First-principles data

Within r2SCAN, SrMg₁₁Ni [C2/m] is found to have a cell volume per atom of 23 Å3/atom.

RbIn₂PuI₆ [R3] was studied in r2SCAN+U, where its cell volume per atom equals 49 Å3/atom.

Zr2NbAl2 [P4/mbm] was studied in r2SCAN, where its cell volume per atom equals 20 Å3/atom.

La₂Cu₄AgAl₃ [P-4m2] was studied in r2SCAN, where its cell volume per atom equals 19 Å3/atom.

Within r2SCAN, KCuZrSe₃ [Cmcm] is found to have a cell volume per atom of 24 Å3/atom.

NaSr₂AcS₄ [P2/m] was studied in r2SCAN+rVV10, where its cell volume per atom equals 27 Å3/atom.

Within r2SCAN, Ca₂RuP₄ [Pbca] is found to have a cell volume per atom of 19 Å3/atom.

CoCl₂ [I-43m] was studied in r2SCAN+U+rVV10, where its cell volume per atom equals 32 Å3/atom. As measured, CoCl2 (R-3m) has a volume of 21.09 Å³/atom (diffraction).

Within r2SCAN, Ca₂PbUO₆ [R3] is found to have a cell volume per atom of 16 Å3/atom.

Ni₂RhIr [Pmm2] was studied in r2SCAN, where its cell volume per atom equals 12 Å3/atom.

Within r2SCAN, Ba₂Mg₆ZnAl [R-3m] is found to have a cell volume per atom of 29 Å3/atom.

BaH₂S₈ [P-1] was studied in r2SCAN+rVV10, where its cell volume per atom equals 23 Å3/atom.

Sr₂Mn₂O₅ [Cmmm] was studied in r2SCAN+U, where its cell volume per atom equals 13 Å3/atom. In the lab, Sr2Mn2O5 (Pbam) shows a volume of 12.58 Å³/atom (diffraction).

Within r2SCAN, ThTcAsN [P4/nmm] is found to have a cell volume per atom of 18 Å3/atom.

MgScHfS₄ [Imma] was studied in r2SCAN, where its cell volume per atom equals 21 Å3/atom.

Within r2SCAN, Sc₂Pt₂Zn [P4/mbm] is found to have a cell volume per atom of 18 Å3/atom.